Calculated properties

compound, space group, system, theory, remark, result, expt.
rhombohedral Al4N3As, R-3m, -, DFT (r2SCAN), -, minimum optical phonon frequency ω_min at the Γ point (imaginary modes negative) -148.0 cm-1, -
SrGa4O7, C2/c, +1.5% uniaxial strain along [010], CHGNet 0.3.0 (machine-learned potential), -, volume per atom 14.8 Å^3/atom, unstrained SrGa4O7 (C2/c): volume = 14.11 Å³/atom (diffraction)
Zr2Ti2AsSb, I4mm, -, HSE12s, -, volume per atom 18.9 Å^3/atom, -
tetragonal PdAuZn, I4mm, "+2.25% biaxial strain in the (001) plane, other dimensions held", PET-OMAD-S (machine-learned potential), without LO-TO splitting, top zone-centre optical mode 180 cm-1, -